Calculations on Pd5GeSi4 [P4/mmm] with r2SCAN (remark: doubtful) yield a D(E) averaged from about 0.2 eV below to about 0.2 eV above E_F of 0.331 states/eV per atom.
Calculations on VRh [Cmmm] with r2SCAN yield a D(E) averaged from about 0.2 eV below to about 0.2 eV above E_F of 0.614 states/eV per atom, a Fermi-surface average of v_F of 3.041 10⁵ m/s, a G_VRH of 96.86 GPa, a Young's modulus (Voigt–Reuss–Hill average) of 257.4 GPa, a polycrystalline Poisson's ratio ν (Hill average) of 0.329 and a longitudinal sound speed in the polycrystalline material of 6.316 km s⁻¹.
Calculations on half-Heusler NbRuSb [F-43m] with r2SCANh yield a calculated direct band gap of 2.352 eV.
With MS-PBEl, we obtain for InGdPtGe2 [I-4m2] a net magnetization of 1.4 μB per atom.
With LDA, we obtain for LiYPtSi [F-43m] (remark: without LO-TO splitting) a highest-frequency Γ mode without LO–TO splitting of 357 cm-1.
With MACE-MPA-0 (machine-learned potential), we obtain for SrCa2SnO [P4/mmm] a G_VRH of 40.52 GPa, a Young's modulus (Voigt–Reuss–Hill average) of 97.87 GPa, a c11 of 95.39 GPa, a c12 of 44.29 GPa, a c13 of 28.87 GPa and a c33 of 107.3 GPa.
Calculations on CaN2Cl2 [C2/m] ((001) plane strained biaxially by +2.4%) with rVV10 yield a volume of 26 Å^3/atom.
Calculations on AlBAs2 [P-4m2] ((001) plane strained biaxially by +1.5%) with HSE06 yield a calculated direct band gap of 1.175 eV, an energy relative to the unstrained structure of 4.591 meV per atom and an avg. in-plane stress (+ = tension) of 2.673 GPa.
Calculations on Lu4SnC2Sb [P-6m2] with HSE06 yield a D(E) averaged from about 0.2 eV below to about 0.2 eV above E_F of 0.218 states/eV per atom.
With PBEsol, we obtain for ZrAuGa2 [P4/mmm] a lowest optical phonon frequency at Γ (imaginary shown as negative) of 67.57 cm-1, an ab-plane electron-phonon resistivity at 300 K of 19.19 uOhm cm, a phonon-induced electrical resistivity in the c direction at 300 K of 14.92 uOhm cm, a dimensionless electron–phonon coupling λ_el-ph of 0.345 and an electronic mean free path at T = 300 K of 9.144 nm.
Calculations on InGa6Sb7 [R3m] with r2SCAN yield a formation energy of -0.2 eV atom⁻¹.
With WC, we obtain for Li2O [Fm-3m] (+0.5% uniaxial strain along [001]) an energy relative to the unstrained structure of 0.103 meV per atom and a σ_uniaxial (tensile > 0) of 0.984 GPa.
With LDA, we obtain for chalcopyrite ZnGeAs2 [I-42d] a volume of 22 Å^3/atom. As measured, it has a volume of 22.40 Å³/atom (diffraction).
With PBEsol, we obtain for Ta4Nb3W [P4/mmm] a formation energy of 0.0 eV atom⁻¹.
Calculations on CdI2-type SiS2 [P-3m1] with HSE06+D3(BJ) yield a volume of 17 Å^3/atom. Experiment gives SiS2 (I-42d) a volume of 21.34 Å³/atom (diffraction).
Calculations on NaMgAs [F-43m] with HSE06 yield a calculated direct band gap of 1.715 eV.
Calculations on Ga2SnPbSe2 [Cm] (on the lattice of Ga2SnGeSe2) with rVV10 yield a calculated E_g of 0.0 eV.
With HSE06, we obtain for EuZn3In [I4mm] (remark: without LO-TO splitting) a highest-frequency Γ mode without LO–TO splitting of 166 cm-1.
With PET-OMat-S (machine-learned potential), we obtain for Sn4PbSi3 [R3m] a c44 of 20.14 GPa, a polycrystalline Poisson's ratio ν (Hill average) of 0.283, a longitudinal sound speed in the polycrystalline material of 3.736 km s⁻¹, a S-wave velocity of the polycrystalline material of 2.055 km s⁻¹ and an elastic-constant Debye temperature T_D of 217.6 K.
Calculations on Sb2SnSe5 [P1] (-1.6% biaxial strain in the (001) plane) with r2SCAN+D3(BJ) yield an a-axis lattice constant of 6.439 Å, a b lattice parameter of 6.738 Å, a lattice parameter c of 7.043 Å, a crystallographic density D_x of 4.802 g/cm^3, an average nearest-neighbor distance of 2.558 Å and a shortest bond length from Sn to its first coordination sphere of 2.538 Å.
Calculations on Sr2PCl [R-3m] with optB88-vdW (remark: without LO-TO splitting) yield a highest-frequency Γ mode without LO–TO splitting of 247 cm-1.
With AM05+SOC, we obtain for Zr3Te [P4/mmm] (remark: doubtful) a Fermi-surface average of v_F of 2.830 10⁵ m/s.
With r2SCAN, we obtain for TiPtAl2 [P4/mmm] (using the TiNiAl2 cell parameters) an ab-plane electron-phonon resistivity at 300 K of 15.72 uOhm cm, a phonon-induced electrical resistivity in the c direction at 300 K of 14.36 uOhm cm, a dimensionless electron–phonon coupling λ_el-ph of 0.232 and an electronic mean free path at T = 300 K of 16.48 nm.
With PBEsol, we obtain for BaMgCu2P2 [P-3m1] ((11-20) plane strained biaxially by -1%) a lowest optical phonon frequency at Γ (imaginary shown as negative) of 74.68 cm-1.
Calculations on CaCu2SiAs [I4mm] (on the lattice of CaPd2SiAs) with PBEsol yield a ρλ figure of merit for c-axis transport of 19.56 10⁻¹⁶ Ω m².
With PET-OMat-S (machine-learned potential), we obtain for Au2ZnIn2Se4S [Cm] a volume of 27 Å^3/atom.
Calculations on CoAu2CuSn2 [Immm] (-1.5% uniaxial strain along [100]) with HSE06 (remark: not the ground state) yield a calculated E_g of 0.0 eV.
Calculations on Sc2HfN3 [I4/mmm] with vdW-DF-C09 (remark: doubtful: it includes the strain energy of another functional's geometry) yield a formation energy of -2.5 eV atom⁻¹.
With PBEsol, we obtain for Li3YAs2 [P-3m1] a bulk modulus of 58 GPa.
With HISS+SOC, we obtain for Sr2ThLi2S5 [C2/m] an average electron effective mass of 0.53 m₀.
With r2SCAN+rVV10, we obtain for Ag2WSe4 [I-42m] a directional harmonic mean hole mass ⟨1/m_h*⟩⁻¹ of 0.689 m₀.
With r2SCAN, we obtain for Al2RuGa3 [R-3m] (using the Mg2RuGa3 cell parameters) a ρλ figure of merit for c-axis transport of 17.95 10⁻¹⁶ Ω m².